Calculated properties

Within DFT (PBEsol), the (010) surface of GdNbO4 [P2/c] (10.9 Å film) is found to have a calculated band gap of 2.58 eV. In experiments on bulk GdNbO4 (monoclinic fergusonite, C2/c), the band gap is 4.93 eV (powder, UV-vis diffuse reflectance).